Calculated properties

According to DFT (r2SCAN), a N atom occupying an O lattice site (NO) (site 4 of 10) in LaYGeO$_{5}$ (space group Pc) (sublattice concentration 1/20) has a net spin magnetization integrated over the cell of 1 μB and a maximum local spin moment of 0.571 μB.
At the HSE06@PBE level, the (11-20) surface of CaCd2As2 (space group P-3m1) (4.5 Å film) shows an electron affinity χ of 3.5 eV.
At the DFT (LDA) level, CoSO (space group P3m1) shows a net magnetic moment μ of 0.1 Bohr magnetons per atom.
According to DFT (LDA), InAlAsSb (space group P3m1) has a DOS within ~0.4 eV of E$_{F}$ of 0.080 states/eV per atom.
At the PET-OMat-S (machine-learned potential) level, ZnFeTe2 (space group P-3m1) shows an atomic volume of 20 Å3/atom.
According to r²SCAN+rVV10, an Al atom occupying a Sn lattice site (AlSn) (next to 6 S) in SnSSe (space group P3m1) (sublattice concentration 1/8) has a cell parameter a of 3.738 Å, a length of lattice vector c of 11.73 Å, a mean distance between the dopant and its 6 nearest neighbours of 2.486 Å and a change in average atomic volume of -4.382 %.
At the PBE+D3(BJ) level, a Li atom occupying a Cd lattice site (LiCd) in CaCd$_{2}$P$_{2}$ (space group P$\bar{3}$m1) (sublattice concentration 1/12) shows a calculated largest gap near E$_{F}$ of 1.216 eV and a calculated occupied-unoccupied gap of 0.000 eV. In experiments on undoped CaCd2P2 (P-3m1), the band gap is 1.58 eV (powder, photoluminescence).
According to rev-vdW-DF2, MnBi2S2Te2 (space group R3m) has a cell parameter a of 4.109 Å, a length of lattice vector c of 39.09 Å, a density of 6.906 g/cm³, a ⟨d$_{NN}$⟩ of 2.822 Å and an average spacing between adjacent layers of 13.03 Å.
At the DFT (PBE) level, an IrPtAu$_{2}$(11$\bar{2}$0) slab (space group P$\bar{6}$m2) (d$_{slab}$ = 4.1 Å) (remark: doubtful) shows a DOS within ~0.2 eV of E$_{F}$ of 1.247 states/eV per atom.
At the DFT (PBE) level, a Cl atom occupying a Te lattice site (ClTe) in InPbTe$_{2}$ (space group R$\bar{3}$m) (doped with 25% chlorine) (remark: doubtful) shows a DOS within ~0.4 eV of E$_{F}$ of 0.335 states/eV per atom.
At the DFT (PBEsol) level, a Bi atom occupying a Cd lattice site (BiCd) in pyrochlore cadmium pyrotantalate (sublattice concentration 1/8) shows a calculated largest gap near E$_{F}$ of 2.009 eV and a calculated occupied-unoccupied gap of 0.000 eV. In experiments on undoped Cd2Ta2O7 (Fd-3m), the band gap is 3.35 eV.
According to PET-MAD-S 1.6 (machine-learned potential), a 2D sheet of niobium(IV) selenide (space group P6$_{3}$/mmc) (1 ML) (remark: doubtful: it includes the strain energy of another functional's geometry) has a formation energy per atom of -1.0 eV/atom.
At the DFT (PBEsol) level, BiSc2InN4 (space group P4/mmm) shows a cell parameter a of 4.684 Å and a length of lattice vector c of 4.730 Å.
At the PET-OMat-S (machine-learned potential) level, Pb substituting for Ga in GaAlNP (space group P3m1) (1 in 9) shows an energy of substitution of 3.0 eV.
At the DFT (PBE) level, an AlCu(11$\bar{2}$0) slab (space group P$\bar{6}$m2) (d$_{slab}$ = 9.8 Å) shows a ⟨d$_{NN}$⟩ of 2.510 Å, a slab thickness d between the centres of the outermost atoms of 8.370 Å and a smallest interatomic separation of 2.465 Å.
At the PET-MAD-S 1.6 (machine-learned potential) level, the (010) surface of W2MoN3 (space group Cm) (7.2 Å film) shows an E$_{surf}$ of 2.1 J/m^2.